In the lab, GaAs (P63mc) shows a highest zone-centre phonon of 267 cm⁻¹ (nanostructure, Raman scattering at room temperature).
Task: estimate the GFN1-xTB (tight binding) result for wurtzite gallium arsenide (-2.4% (0001) biaxial strain) (remark: without LO-TO splitting).
Answer: highest optical phonon frequency at Γ 235 cm^-1

Q: What does MACE-MPA-0 (machine-learned potential) give for tetragonal GaN$_4$Sc$_2$Y (space group P4mm)?
A: The formation energy per atom is -1.3 eV per atom.

Task: estimate the LDA result for trigonal GaInN$_2$ (space group P3m1) (remark: without LO-TO splitting).
Answer: highest optical phonon frequency at Γ 663 cm^-1

Q: What does GGA-PBEsol give for trigonal GeMgNP (space group P3m1) (remark: without LO-TO splitting)?
A: The highest optical phonon frequency at Γ is 703 cm^-1.

Q: What does vdW-DF-C09 give for TiMo2ReS8 (space group Imm2) (+1% uniaxial strain along [100])?
A: The electronic density of states near the Fermi level (within about 0.4 eV) is 0.187 states/eV per atom, the E$_{strain}$ is 1.060 meV/atom and the σ (uniaxial, tension positive) is 1.972 GPa.

Task: estimate the GGA-PBEsol result for cubic O$_{12}$Sb$_4$Si$_3$ (space group I-43d).
Answer: mean atomic volume 14 Å3/atom

Q: What does LAK give for Ti3Pb (space group P63/mmc)?
A: The calculated E$_{gap}$ is 0.0 eV.

Task: estimate the PET-MAD-S 1.6 (machine-learned potential) result for ScGaAlN3 (space group Imm2).
Answer: formation energy per atom -1.2 eV per atom

Q: What does PET-OMAD-S (machine-learned potential) give for tetragonal NTaV (space group P4/nmm)?
A: The elastic stiffness coefficient c$_{44}$ is 129.3 GPa, the Poisson's ratio ν$_H$ in the Hill approximation is 0.260, the polycrystalline P-wave velocity is 6.283 km/s, the transverse sound velocity v$_t$ of the polycrystalline aggregate is 3.579 km/s and the Debye temperature (elastic) is 527.3 K.

Task: estimate the GGA-PBE result for Li2MnV3O8 (space group R3m) (at 8 GPa).
Answer: maximum spin magnetic moment on a single atom 4.057 μ_B

Q: What does GGA-PBEsol give for monoclinic CLi$_4$O$_6$Zr (space group C2) (in the Li$_4$TiCO$_6$ lattice)?
A: The electron effective mass m* is 1.54 m_e.

Q: What does GGA-PBE give for InGaNAs (space group Pmm2) (remark: without LO-TO splitting)?
A: The highest optical phonon frequency at Γ is 426 cm^-1.